Simulation summary

1. trigonal MgO₆Sb₂ in #162: HSE computed bandgap 4.23 eV; vs experimental value: MgO6Sb2 (P42/mnm): optical gap 4.3 eV (powder, optical)
2. Ca3Al2N4 in C2/c: GW (G0W0@r2SCAN) computed bandgap 4.43 eV
3. trigonal Ga₂Mg₂S₄Se in #164: evGW0 computed bandgap 2.37 eV
4. tetragonal MgTe₂Zn in #115: DD-r2SCANH with spin-orbit coupling computed bandgap 2.72 eV
5. rhombohedral Co₂CuNi₄ in #166: GGA-PBEsol computed bandgap 0.00 eV
6. B1 CaPo: HSE computed bandgap 2.12 eV
7. CdBeS2 in I-42d: HSE06 with spin-orbit coupling computed bandgap 3.52 eV
8. rhombohedral I₂SeTh₂ in #166: r2SCAN+D4 computed bandgap 0.00 eV
9. LiHgI3 in Cmc21: HSE06+D3 computed bandgap 2.69 eV
10. tetragonal CuGaS₄Zn₂ in #121: DD-r2SCANH with spin-orbit coupling computed bandgap 2.98 eV
11. YBiSe3 in R3m, start: r²SCAN: GW (G0W0@r2SCAN) computed bandgap 1.74 eV
12. NaTaN2 in R-3m: HSE computed bandgap 2.29 eV